DFT results

formula; space group; system; experiment; method; remark; result
ordered Cs0.2K0.8; C2/m; -; -; DFT (r2SCAN); -; atomic volume 84.3 Å3/atom
ScCo4Si (scandium cobalt silicide); P-6m2; -2.4% (0001) biaxial strain; -; PET-OMat-S (machine-learned potential); -; "E_strain 12.29 meV atom⁻¹; avg. in-plane stress (+ = tension) -6.597 GPa"
ordered Hf0.5Ti0.5O2; R-3m; -; HfTiO4 (orthorhombic alpha-PbO2 type, disordered, Pbcn): formation enthalpy = -2034 kJ/mol (powder, 298 K, oxide-melt solution calorimetry with tabulated oxide enthalpies); vdW-DF; doubtful: it includes the strain energy of another functional's geometry; E_form -3.28 eV per atom
S1 Se1 Ta1; P6_3mc; -; -; DFT-PBE; -; density of electronic states g(E) within roughly 0.2 eV on either side of the Fermi level 0.794 states/eV per atom
Hf1 S1 Se1; -; 2D sheet; -; DFT (r2SCAN); -; E_vac − E_VBM 6.21 eV
Cd2HgZnS4 (cadmium mercury zinc sulfide); P3m1; 10% unlike-species pairs, P3m1 ordering; -; HSE06@PBE; -; computed energy band gap 1.34 eV
LiLaCdP2 (lithium lanthanum cadmium phosphide); Pmmm; -; -; DFT (r2SCAN); doubtful; density of electronic states g(E) within roughly 0.2 eV on either side of the Fermi level 0.199 states/eV per atom
Ag9InSnSb; P4mm; -; -; DFT (r2SCAN); doubtful: it includes the strain energy of another functional's geometry; E_form 0.02 eV per atom
ordered Sn0.1Si0.4Ge0.5; I-4; uniaxial strain ∥ [100]: +1%; -; DFT-PBEsol; -; electron effective mass 0.26 m0
Ga2SeS; P3m1; +3% uniaxial strain along [1-100]; -; DFT (LDA); -; hole effective mass (harmonic mean over directions) 0.217 m0
BaSrTi2O6 (barium strontium titanium oxide); Pm; -; -; PBE+U; doubtful; hole effective mass (harmonic mean over directions) 1.482 m0
Bi1 Ge1 Sb1 Se4; R3m; -; -; revPBE+D3(BJ); -; density of electronic states g(E) within roughly 0.2 eV on either side of the Fermi level 0.392 states/eV per atom